Q: What does MACE-MPA-0 (machine-learned potential) give for Mn5Al6 (Immm)?
A: The V/N is 14.0 Å³ per atom.

Q: What does r2SCAN meta-GGA give for CuCrTe2 (R-3m) (at 2 GPa)?
A: The V/N is 26.4 Å³ per atom.

Task: estimate the PET-OMat-S (machine-learned potential) result for YBiTe (P4/nmm, No. 129).
Answer: V/N 30.3 Å³ per atom

Task: estimate the optB88-vdW result for CaTiH4 (R-3m, No. 166).
Answer: V/N 9.4 Å³ per atom

Task: estimate the DFT (PBEsol) result for IrRhNiAg (Cmm2, No. 35).
Answer: V/N 14.0 Å³ per atom

Q: What does DFT (PBEsol) give for Y4AuCd (P4/mmm, No. 123)?
A: The V/N is 26.3 Å³ per atom.

Task: estimate the DFT (PBEsol) result for Ag2SrO2 (P-3m1).
Answer: V/N 15.4 Å³ per atom

Q: What does DFT (PBEsol) give for CsLaS2 (P6_3/mmc, No. 194)?
A: The V/N is 31.4 Å³ per atom.

Q: What does r2SCAN+rVV10 give for Ru2PtAl3 (Cmmm, No. 65)?
A: The V/N is 13.4 Å³ per atom.

Q: What does DFT (PBEsol) give for Cu2In (C2/m, No. 12)?
A: The V/N is 14.8 Å³ per atom.

Q: What does Hartree-Fock give for FrLi3S2 (P-3m1, No. 164)?
A: The V/N is 38.8 Å³ per atom.

Task: estimate the MACE-MPA-0 (machine-learned potential) result for Sr2Cu3O5 (Immm, No. 71).
Answer: V/N 12.7 Å³ per atom

Task: estimate the r2SCAN meta-GGA result for MgAg2SnSe4 (I-42m) (+1.5% biaxial strain in the (110) plane).
Answer: V/N 27.8 Å³ per atom

Q: What does r2SCAN meta-GGA give for LaRu12B6 (R-3m, No. 166)?
A: The V/N is 12.5 Å³ per atom.

Q: What does PET-OMat-S (machine-learned potential) give for Nb8CuNi3Al12 (R-3m, No. 166)?
A: The V/N is 15.1 Å³ per atom.

Q: What does HSE06 hybrid DFT give for K2FeF5 (P4/mmm, No. 123)?
A: The V/N is 17.9 Å³ per atom.
Measurements on K2FeF5 (C2/m) find a volume of 15.10 Å³/atom (296 K, diffraction).

Task: estimate the DFT (PBEsol) result for Ba9Te2SeC9 (P-62m, No. 189).
Answer: V/N 27.0 Å³ per atom

Task: estimate the DFT-LDA result for Fe3CoPdCu (P3m1).
Answer: V/N 11.4 Å³ per atom

Task: estimate the r2SCAN meta-GGA result for Sn2Cd2Se3Te (C2/m) (at 0.5 GPa).
Answer: V/N 26.2 Å³ per atom

Q: What does DFT (PBEsol) give for β-manganese pyrovanadate (remark: doubtful: it relaxed to a cell whose proportions differ from the given one's by over 8%)?
A: The V/N is 12.0 Å³ per atom.
In the lab, it shows a volume of 12.85 Å³/atom (diffraction).

Task: estimate the r2SCAN meta-GGA result for GdCoPb5 (P4/mmm, No. 123) (-1% biaxial strain in the (001) plane).
Answer: V/N 26.3 Å³ per atom

Task: estimate the r2SCAN meta-GGA result for Pb2CdSSe2 (I4mm, No. 107) (+1.6% biaxial strain in the (001) plane).
Answer: V/N 27.3 Å³ per atom

Q: What does DFT (PBEsol) give for rock-salt lead sulphide (+1% biaxial strain in the (110) plane)?
A: The V/N is 26.0 Å³ per atom.
When unstrained PbS (Fm-3m) is measured, the volume is 26.06 Å³/atom (250 K, diffraction).

Task: estimate the r2SCAN meta-GGA result for LuVPO (Pmma, No. 51) (+2% biaxial strain in the (100) plane).
Answer: V/N 17.4 Å³ per atom